Computed values

At the MS-PBEl level, Mo₂NiRh (No. 65) shows a theoretical bandgap energy of 0.00 eV.
According to M06, TiGeO4 (I-4m2) (+2% biaxial strain in the (001) plane) has a theoretical bandgap energy of 4.46 eV.
At the HSE level, CdMg₂S₂Se (No. 160) (at a pressure of 2 GPa) shows a theoretical bandgap energy of 2.64 eV.
In the lab, BaS3 (P-421m) shows a band gap of 2.51 eV (nanostructure, diffuse reflectance). According to DD-PBE0+SOC, BaS₃ (barium trisulfide) (No. 41) (uniaxially strained by +2.4% along [010], zero transverse strain) has a theoretical bandgap energy of 2.71 eV.
At the HSE level, Mo₂PtTi (No. 216) shows a theoretical bandgap energy of 0.00 eV.
At the HSE level, HfZrVN2 (R3m) shows a theoretical bandgap energy of 0.00 eV.
At the HSE12s level, H₂HfS (No. 160) shows a theoretical bandgap energy of 1.05 eV.
Experimentally, unstrained ZnS (F-43m) has a band gap of 3.7 eV (295 K, optical transmission). According to TASK, cubic zinc monosulfide (under +4.5% shear between [110] and [001]) has a theoretical bandgap energy of 3.65 eV.
When As2Se3 (amorphous) is measured, the optical gap is 1.76 eV (300 K, liquid quenched). At the TASK level, As₂Se₃ (diarsenic triselenide) (No. 62) shows a theoretical bandgap energy of 1.24 eV.
At the HSE level, C₂SiZr (No. 156) (under biaxial strain of +2.4% in the (0001) plane) shows a theoretical bandgap energy of 1.69 eV.
According to HSE, Mg₂STe (No. 6) has a theoretical bandgap energy of 2.93 eV.
According to HSE, Cd₄S₂Se₃Zn (No. 160) has a theoretical bandgap energy of 1.54 eV.
According to HSE12s, Ac₂O₂Se (No. 164) has a theoretical bandgap energy of 3.36 eV.
According to HSE, InAl4Sb5 (Imm2) has a theoretical bandgap energy of 1.66 eV.
At the BEEF-vdW level, AgLiP₂Sr₂ (No. 187) shows a theoretical bandgap energy of 0.74 eV.
At the HSE level, BaO₂ (barium dioxide) (No. 12) (lattice parameters set to SrO₂ values) shows a theoretical bandgap energy of 3.59 eV.
According to HISS, CH₂N₄ (No. 1) has a theoretical bandgap energy of 6.97 eV.
Measurements on unstrained Li2MnSe4Sn (orthorhombic) find a band gap of 2.03 eV. According to RS-DDH, Li₂MnSe₄Sn (No. 82) (under biaxial strain of -3% in the (001) plane) has a theoretical bandgap energy of 2.56 eV.
According to GGA-PBEsol, HfVSi2O7 (C2) has a theoretical bandgap energy of 0.92 eV.
According to HSE, La₂Mg (No. 123) has a theoretical bandgap energy of 0.00 eV.
At the LDA level, BrS₄Sb₂Sc (No. 12) shows a theoretical bandgap energy of 1.16 eV.
In the lab, Ru2Si3 (orthorhombic, Pbcn) shows a band gap of 0.7 eV (bulk sample, from intrinsic conduction, high-temperature resistivity). At the HSE level, Ru2Si3 (I4/mmm) shows a theoretical bandgap energy of 0.00 eV.
At the HSEsol level, GaIn₃Sb₄ (No. 115) shows a theoretical bandgap energy of 0.38 eV.
In experiments on InAs0.50Sb0.50 (alloy, zinc blende, F-43m), the band gap is 0.11 eV (film, 5 K, magneto-infrared transmission). At the HSE level, In2AsSb (Pmm2) shows a theoretical bandgap energy of 0.00 eV.